First-principles data

Calculations on WMoO6 (space group P4/n) (under uniaxial strain of -2.25% in the [100] direction) with PBE yield a volume of 14.0 A^3/atom.

Calculations on CuAu-I ordered InGaAs2 (space group P-4m2) with r2SCAN yield a volume of 25.5 A^3/atom.

Calculations on rock-salt NaF (space group Fm-3m) ((111) plane strained biaxially by +0.75%) with GW (G₀W₀@PBE) yield a calculated minimum direct band gap of 10.54 eV. Measurements on unstrained NaF (Fm-3m) find an optical gap of 10.71 eV.

Calculations on h-BN with PBEsol yield an electron effective mass of 0.52 mₑ.

Calculations on Na2TaNbO6 (space group P4/mmm) (at 12 GPa) with PBEsol yield a volume of 11.7 A^3/atom.

With PBEsol+D3(BJ), we obtain for CdAs2 (space group I4122) ((001) plane strained biaxially by -1%) a volume of 23.1 A^3/atom.

Calculations on α-Cr with SevenNet-l3i5 (machine-learned potential) yield an incompressibility of 256 GPa. Measurements on it find a bulk modulus of 160.1 GPa (293 K).

With AM05, we obtain for BiRuAl2O6 (space group R3) a net spin moment of 0.10 Bohr magnetons per atom.

With PBE, we obtain for Hg2ZnS2Se (space group I-4m2) a calculated energy band gap of 0.00 eV.

With PBEsol, we obtain for NiCu3Al4 (space group P4/mmm) ((110) plane strained biaxially by -0.75%) a volume of 12.4 A^3/atom.

Calculations on TiSi5N8 (space group I-4) with GFN1-xTB (tight binding) yield a calculated minimum direct band gap of 1.368 eV.

Calculations on a sheet of AuCuO4Cl2 with PBE yield an E_vac − E_CBM of 5.96 eV.